orthorhombic Cr3Co13 (space group Amm2, No. 38) by PBEsol (remark: doubtful) → magnetization M 0.68 Bohr magnetons per atom
tetragonal Ru2NiAl (space group P4/mmm, No. 123) by HSE06 (remark: doubtful: it includes the strain energy of another functional's geometry) → heat of formation -0.29 eV atom⁻¹
tetragonal Cs2CoH4 (space group I4/mmm, No. 139) by SevenNet-0 (machine-learned potential) → V/N 20.8 Å³ per atom
NaTlO (space group Pmmn) by PBEsol → bulk elastic modulus 27 GPa
wolframite-type InTaO4, biaxially strained by -0.5% in the (001) plane by HSE06 → V/N 12.0 Å³ per atom; vs measured: unstrained InTaO4 (P2/c): volume = 11.98 Å³/atom (diffraction)
ZrW2S4Se2 (space group P-3m1) by r2SCAN+rVV10 → density of states within about 0.2 eV of the Fermi energy 0.276 states/eV per atom
tetragonal Ba2NiO3F (space group P4/nmm, No. 129) by LDA (remark: doubtful: it includes the strain energy of another functional's geometry) → heat of formation -2.67 eV atom⁻¹
orthorhombic ordered Ge0.5Sn0.25Si0.25O2 (space group Pmmm, No. 47), under uniaxial strain of -2% in the [001] direction by r2SCAN → electron band mass 0.28 m_e
hexagonal ZrAgAl (space group P-62m, No. 189) by r2SCAN → heat of formation -0.27 eV atom⁻¹
rhombohedral Mg2RhAl3 (space group R-3m, No. 166), under 10 GPa by HSE06 → bulk elastic modulus 139 GPa
triclinic C8H9NSe (space group P-1, No. 2), under 0.5 GPa by HSE06+D3(BJ) → frequency of the lowest Γ-point optical mode (negative values denote imaginary frequencies) 50.59 1/cm
monoclinic Ti2Ta3Si4 (space group P21/c, No. 14), keeping the Hf2Ta3Si4 lattice by optB88-vdW → density of states within about 0.4 eV of the Fermi energy 0.473 states/eV per atom
ullmannite-type IrBiSe, under uniaxial strain of -1.6% in the [111] direction by PBEsol → hole conductivity effective mass (directional harmonic mean) 0.331 m_e, energy relative to the unstrained structure 2.787 meV per atom, σ_uniaxial (tensile > 0) -2.624 GPa
tetragonal Sc2MoO6 (space group I-42m, No. 121) by PBEsol (remark: without LO-TO splitting) → highest-frequency Γ mode without LO–TO splitting 951 1/cm
tetragonal SrBi4O6Br2 (space group I4/mmm, No. 139) by r2SCAN (remark: doubtful: it includes the strain energy of another functional's geometry) → heat of formation -1.56 eV atom⁻¹
tetragonal Pd2AuIn (space group P4/mmm, No. 123) by PBEsol → elastic tensor component C13 143.0 GPa, elastic tensor component C33 221.6 GPa, elastic tensor component C44 84.56 GPa, ν (Hill average) 0.336, longitudinal sound velocity vl (polycrystalline) 4.318 km/s, transverse sound velocity vt of the polycrystalline aggregate 2.147 km/s